Calculated properties

According to r2SCAN+rVV10, Bi₃Li₃Se₂S₄ [C2/m] has a theoretical bandgap of 1.14 eV.
According to DFT (r2SCAN), AlAg₂Li₂ [R3̄m] has a theoretical bandgap of 0.00 eV.
According to GW (G0W0@r2SCAN), 1T-Sc₂CCl₂ [P3̄m1] has a theoretical bandgap of 1.94 eV.
At the DFT (PBEsol) level, Hf₃GeO₈ [I4̄2m] shows a theoretical bandgap of 4.56 eV.
According to G0W0 with spin-orbit coupling, TlRhCs₂H₆ [Fm3̄m] has a theoretical bandgap of 2.46 eV.
At the DFT (r2SCAN) level, LaB₃N₄ [P6̄m2] shows a theoretical bandgap of 1.91 eV.
As measured, SrCu2O2 (I41/amd) has an optical gap of 3.3 eV (tetragonal, direct, approximate). At the DD-r2SCANH with spin-orbit coupling level, SrCu2O2 [I41/amd] shows a theoretical bandgap of 3.45 eV.
Experimentally, Cs2NaInCl6 (Fm-3m) has an optical gap of 4.9 eV (powder, UV-vis absorption). According to hybrid DFT (HSE06), Cs2NaInCl6 [Fm-3m] has a theoretical bandgap of 4.58 eV.